Within r2SCAN+D3(BJ)-ATM, NaHClF in Pmn21 is found to have a volume of 15.6 Å³/atom.
MoNi2Al in P63/mmc was studied in SevenNet-0 (machine-learned potential), where its formation energy equals -0.23 eV/atom.
MgMn2Se2Te in Imm2 was studied in TM (remark: not the ground state), where its hole mass (harmonic mean over directions) equals 0.311 m_e and its largest spin moment on one atom equals 4.394 μB.
Within PBEsol, Pd2PtSn in P4/mmm is found to have a volume of 15.8 Å³/atom.
Within PET-OMat-S (machine-learned potential), half-Heusler TaFeSb (under biaxial strain of +2.4% in the (111) plane, other dimensions fixed) is found to have an energy relative to the unstrained cell of 23.08 meV/atom and a mean in-plane stress, positive in tension of 8.285 GPa.
Nb2AlC in R-3m ((0001) in-plane biaxial strain of +3%) was studied in optB88-vdW, where its density of states within about 0.2 eV of the Fermi level equals 0.509 states/eV per atom and its mean Fermi velocity equals 4.350 10⁵ m/s.
Cs2AuAs in Cmcm (external pressure of 6 GPa) was studied in PBEsol, where its theoretical smallest direct gap equals 0.542 eV.
Within PBEsol, cobalt distannide in I4/mcm is found to have a volume of 17.7 Å³/atom. In the lab, it shows a volume of 18.42 Å³/atom (diffraction).
Within PET-OMAD-S (machine-learned potential), Al7P3As4 in R3m is found to have a lowest optical phonon at the zone centre (negative if imaginary) of 41.85 cm⁻¹, a mean lattice thermal conductivity at 300 K of 36.77 W/(m K), a lattice thermal conductivity across the c axis at 300 K of 42.90 W/(m K), a lattice thermal conductivity along the c axis at 300 K of 24.53 W/(m K) and a mean lattice thermal conductivity at 300 K with a single isotope of each element of 36.77 W/(m K).
Within r²SCAN, MgScNO in P4/mmm (+2.4% uniaxial strain along [001]) is found to have a lattice constant a of 3.099 Å, a lattice constant c of 4.475 Å, a density of 3.835 g/cm³, a mean distance to the nearest neighbour of 2.191 Å, a shortest distance from O to its first shell of neighbours of 2.191 Å and a longest distance from O to its first shell of neighbours of 2.238 Å.
In2SbTe in P4/mmm was studied in PBEsol, where its bulk modulus equals 53 GPa.
Within r²SCAN, SrAu4ZnIn in I-4m2 is found to have a density of states within about 0.2 eV of the Fermi level of 0.358 states/eV per atom.